First-principles data

When Ba2As in I4/mmm (biaxial ε∥ = +3%, (100) plane) is calculated with r2SCAN meta-GGA, the electronic density of states near the Fermi level (within about 0.2 eV) is 0.519 states/eV per atom, the strain energy is 14.24 meV atom⁻¹ and the average in-plane stress (tensile positive) is 1.963 GPa. When Sn5Ge4Pb3 in P3m1 is calculated with r2SCAN meta-GGA, the ΔHf is 0.15 eV/atom. We ran DFT (PBEsol) on K2ZnZrS4 in P2/m (remark: without LO-TO splitting) and found that its top zone-centre optical mode is 325 cm^-1. When TiNbAu in P4/nmm is calculated with HSE06 hybrid DFT, the lowest zone-centre optic mode frequency (negative when imaginary) is 87.77 cm^-1. When Ac4N2Se2O in Cm is calculated with r2SCAN meta-GGA, the elastic Debye temperature θD is 193.2 K. When AsN2F5 in Immm is calculated with DSH+SOC, the calculated band gap Eg is 11.42 eV. When SnTe in Cmc21 is calculated with vdW-DF-C09, the calculated minimum direct band gap is 0.732 eV. When SnTe (NaCl type, Fm-3m) is measured, the band gap is 0.3 eV. We ran HSE06+D3(BJ) on Ga2SeS in P3m1 (+1.5% uniaxial strain along [1-100]) and found that its average volume per atom is 22.3 Å³ per atom. When epsilon-TiO (biaxial ε∥ = -0.8%, (10-10) plane) is calculated with r2SCAN meta-GGA, the lowest zone-centre optic mode frequency (negative when imaginary) is 257.0 cm^-1. When W2Co3Al in Cmmm (biaxial ε∥ = -1.2%, (001) plane) is calculated with r²SCAN+SOC, the electronic density of states near the Fermi level (within about 0.2 eV) is 0.679 states/eV per atom, the strain energy is 5.379 meV atom⁻¹ and the average in-plane stress (tensile positive) is -5.967 GPa. When LuInS2 in R3m is calculated with r2SCAN meta-GGA, the lowest zone-centre optic mode frequency (negative when imaginary) is 33.99 cm^-1. We ran r2SCAN meta-GGA on Au2CaSiTe4 in I-42m and found that its conduction-band effective mass is 0.08 m_e. When AlGa2PO7 in Cm is calculated with DFT (PBEsol) (remark: without LO-TO splitting), the top zone-centre optical mode is 1137 cm^-1. When CaCu2SiSe4 in I-42m is calculated with DFT (PBEsol), the elastic Debye temperature θD is 170.1 K. When perovskite KTaO3 is calculated with rev-vdW-DF2 (remark: without LO-TO splitting), the top zone-centre optical mode is 531 cm^-1. Experiment gives KTaO3 (Pm-3m) a highest zone-centre phonon of 543 cm⁻¹ (powder, 300 K, infrared reflectivity). We ran HSE06 hybrid DFT on BaV2As2O11 in R-3m (keeping the BaTa2As2O11 lattice) and found that its calculated band gap Eg is 1.53 eV. When BaCaSe2 in P6_3/mmc is calculated with HSE06 hybrid DFT, the calculated band gap Eg is 2.63 eV. We ran r2SCAN meta-GGA on BaTa2O6 in C2/m (remark: without LO-TO splitting) and found that its top zone-centre optical mode is 851 cm^-1. We ran r2SCAN meta-GGA on Al3BAs2P2 in Fmm2 and found that its conduction-band effective mass is 0.34 m_e. When Ba2MgO2I2 in I4/mmm is calculated with DFT (PBEsol), the elastic Debye temperature θD is 206.8 K. We ran vdW-DF3-opt1 on InZnGa6 in P4/mmm and found that its electronic density of states near the Fermi level (within about 0.2 eV) is 0.358 states/eV per atom. When K2CdZrO4 in I-4 is calculated with r²SCAN+D3(BJ)-ATM, the ΔHf is -2.28 eV/atom. When RbCs3KF5 in Cm is calculated with r2SCAN meta-GGA, the ω_max(Γ) of the simulation cell is 225.3 cm^-1 and the enthalpy of mixing ΔH_mix from the C2/m end members RbK4F5 and RbCs4F5 is 11.68 meV atom⁻¹. When Pt3Au2 in P-3m1 is calculated with r2SCAN meta-GGA, the lowest zone-centre optic mode frequency (negative when imaginary) is 22.35 cm^-1.